Compound	Space group	Case	Functional	Result	observed
tetragonal CaRhGa₆	No. 123	-	r2SCAN	phonon-limited resistivity along the most conductive direction at 300 K 18.71 uOhm cm	-
orthorhombic CdAlSbSe	No. 31	temperature: 600, bands: hse06, carriers: holes, doping: 19	AMSET without the carriers' screening of phonons (r²SCAN's bands fitted to HSE06's, with spin-orbit coupling)	μ_h (AMSET, 600 K) 47 cm²/Vs; AMSET hole mobility along the second-best axis at 600 K 26 cm²/Vs; polar optical phonon (POP) fraction of intrinsic hole scattering at 600 K 92 %; polar optical phonon scattering rate of holes in the pure crystal at 600 K 94.4 per ps; hole drift mobility μ computed using AMSET at a carrier density of 10¹⁹ cm⁻³ and 600 K 37 cm²/Vs; AMSET-predicted p-type electrical conductivity at a carrier density of 10¹⁹ cm⁻³ and T = 600 K 59 S/cm	-
monoclinic FeNbTe₃	No. 11	-	r²SCAN+rVV10	mass per unit volume 6.59 g/cm3; energy relative to the most stable decomposition products 6 meV/atom; atomization energy per atom 4.21 eV atom⁻¹	-
orthorhombic CaRhIn₄	No. 51	-	r2SCAN	V/N 23.0 Å³ per atom	-
MgVO2	R-3m	-	HSE06, on the structure from r²SCAN+U	ion-clamped dielectric constant 4.11	-
hexagonal BaGa(BO₃)F₂	No. 176	-	r2SCAN	calculated band gap 5.96 eV	-
tetragonal Ag₂GaAlTe₄	No. 82	-	r2SCAN	EPC constant λ at a p-type doping level of 0.1 holes/atom (r2SCAN) 0.40; logarithmic average phonon frequency ω_log at 0.1 holes per atom in r2SCAN 7.5 meV; T_c (anisotropic, r2SCAN, 0.1 holes/atom) 0.4 K; superconducting critical temperature T_c at a hole concentration of 0.1 per atom in r2SCAN 0.3 K	-
orthorhombic TaFeAs	No. 62	(101) face	r2SCAN	work function 4.12 eV	-
rhombohedral RbNiAsO₄	No. 148	-	r²SCAN+U	calculated band gap 3.70 eV	-
tetragonal perovskite PbVO₃	-	-	r²SCAN+U	V/N 13.7 Å³ per atom	volume 13.49 Å³/atom (293 K, diffraction)
triclinic Fe₇Ti₅O₁₈	No. 1	-	r²SCAN+U+rVV10, with HSE06's ε∞	low-frequency dielectric constant 21.7	-
rhombohedral BiScS₃	No. 161	-	AMSET without the carriers' screening of phonons (r²SCAN's bands fitted to HSE06's, with spin-orbit coupling)	polar optical phonon (POP) fraction of intrinsic hole scattering at 600 K 98 %; best-to-worst-axis S²σ ratio at 600 K from AMSET, at the hole concentration that maximises the best-axis S²σ 1.8; p-type PF_max (AMSET, best axis, 600 K) 9.8 μW/(cm K²); AMSET-predicted p-type electrical conductivity at a carrier density of 10¹⁹ cm⁻³ and T = 600 K 8 S/cm; hole drift mobility μ computed using AMSET at a carrier density of 10¹⁹ cm⁻³ and 600 K 5 cm²/Vs	-
B2 caesium chloride	-	(111) face	r2SCAN	γ_surf 0.22 J m⁻²	-
tetragonal MgZn₄Te₅	No. 82	temperature: 300, mass of: Mg, mass: 65.4	Boltzmann equation in r²SCAN+rVV10, with Mg's mass set to 65.4	average lattice thermal conductivity at 300 K (BTE, r2SCAN) with the atomic mass of one element changed 13.19 W/(m·K); phonon thermal conductivity κ_ph in the highest-κ direction at 300 K, from the Boltzmann equation with r2SCAN and a modified mass for one element 13.25 W/(m·K); κ_lat along the lowest-conductivity axis (T = 300 K, BTE, r²SCAN, mass of one atomic species changed) 13.06 W/(m·K); r2SCAN-BTE phonon thermal conductivity anisotropy factor (highest/lowest direction) at 300 K after changing the atomic mass of one element 1.01; mean phonon thermal conductivity of the isotopically pure crystal at 300 K from the Boltzmann transport equation in r2SCAN, with the mass of one element altered 13.56 W/(m·K); mean phonon Γ/ω at 300 K (r2SCAN BTE, atomic mass of one species altered) 1.08 %	-
monoclinic GdNiO₂	No. 12	(100) face	r²SCAN+U	γ_surf 0.71 J m⁻²	-
monoclinic TiSi₂O₆	No. 15	-	HSE06	calculated band gap 5.31 eV	-